Simulation summary

At the HSE06 level, InSnSb2 (space group R-3m) (remark: doubtful) shows a D(E) averaged from about 0.2 eV below to about 0.2 eV above E_F of 0.410 states/eV per atom. According to r²SCAN, Pt2AuZn3 (space group P4/mmm) (at 1.5 GPa) has a relative volume change of -0.870 %. According to r²SCAN, Sr2OI2 (space group Ibam) (-1% biaxial strain in the (100) plane) has a longest O bond length in the first coordination shell of 2.374 angstrom and a strain perpendicular to the (100) plane of 1.801 %. According to PBEsol, Li2CdSiSe2STe (space group Cm) (remark: without LO-TO splitting) has a highest phonon wavenumber at q = 0 (without LO–TO splitting) of 488 cm⁻¹. At the r²SCAN-L level, hexagonal ZrO shows an atomic volume of 13 Å³/atom. In experiments on ZrO (Fm-3m), the volume is 12.33 Å³/atom (diffraction). According to PBEsol, K2HfNbO6 (space group Fm-3m) has a D(E) averaged from about 0.2 eV below to about 0.2 eV above E_F of 0.519 states/eV per atom, a VRH shear modulus G of 95.75 GPa, a VRH Young's modulus of 241.1 GPa, an elastic stiffness c11 of 370.0 GPa, an elastic stiffness c12 of 65.14 GPa and an elastic stiffness c44 of 69.50 GPa. According to HSE06+BSE, CdMg4S4Se (space group I-4m2) (-4.5% biaxial strain in the (110) plane) has a real part of the complex refractive index at 589 nm with excitonic effects of 2.307. At the GAM level, BaRaSe2 (space group Pmmn) (2 + 2 superlattice) shows a low-frequency dielectric constant of 15. At the r²SCAN level, Au4Sc (space group I4/m) shows an atomic volume of 18 Å³/atom. At the PBEsol level, In5P3AsSb (space group Cm) shows a wavenumber of the lowest-lying optical phonon at the Brillouin zone centre (negative if imaginary) of 39.62 cm⁻¹. According to SevenNet-0 (machine-learned potential), Y2Sc6C (space group Fm-3m) has an atomic volume of 25 Å³/atom. At the HSE12s level, BaMgB2O5 (space group C2) (+1% biaxial strain in the (100) plane, other dimensions held) shows a theoretical energy band gap of 6.4 eV. According to r²SCAN, ZrTa2Rh9 (space group P-3m1) has a wavenumber of the lowest-lying optical phonon at the Brillouin zone centre (negative if imaginary) of 97.60 cm⁻¹. According to r²SCAN, A15 Ti3Ir (space group Pm-3n) has a D(E) averaged from about 0.4 eV below to about 0.4 eV above E_F of 1.232 states/eV per atom. According to PET-MAD-S 1.6 (machine-learned potential), Ca2HgSSe2 (space group Cmc21) has a VRH shear modulus G of 11.62 GPa, a VRH Young's modulus of 31.89 GPa, a Poisson's ratio (Voigt–Reuss–Hill average) of 0.372, a polycrystalline longitudinal sound velocity of 3.613 km s⁻¹, a polycrystalline transverse sound velocity of 1.630 km s⁻¹ and a θ_D from elastic constants of 176.5 K. At the LDA (VWN) level, LaYSn2 (space group P4/mmm) (on the lattice of LaYAl2) shows a D(E) averaged from about 0.2 eV below to about 0.2 eV above E_F of 1.291 states/eV per atom and a ⟨v_F⟩ of 3.075 10⁵ m/s. According to rVV10, HfSnPtSe6 (space group R3) (at 4.5 GPa) has an atomic volume of 23 Å³/atom. At the HISS level, Li2BeSiTe4 (space group I-4) (at 2 GPa) shows a theoretical energy band gap of 2.4 eV. According to AM05, BaSr2CaSe3S (space group Pm) has an atomic volume of 30 Å³/atom. At the r²SCAN+D3(BJ) level, Hf2Sn2Te3S5 (space group P1) shows an avg. distance from Te to its 3 NNs of 2.899 angstrom. At the PBEsol level, Cs2LiCdF6 (space group I4/mmm) shows a wavenumber of the lowest-lying optical phonon at the Brillouin zone centre (negative if imaginary) of 76.13 cm⁻¹. At the r²SCAN+rVV10 level, InGaBP3 (space group Cm) shows a directional harmonic mean hole mass ⟨1/m_h*⟩⁻¹ of 0.237 mₑ. At the LDA level, Li4NCl (space group R-3m) shows an atomic volume of 12 Å³/atom. At the HSE06 level, ScS2 (space group C2/m) shows a theoretical E_g (direct) of 2.667 eV.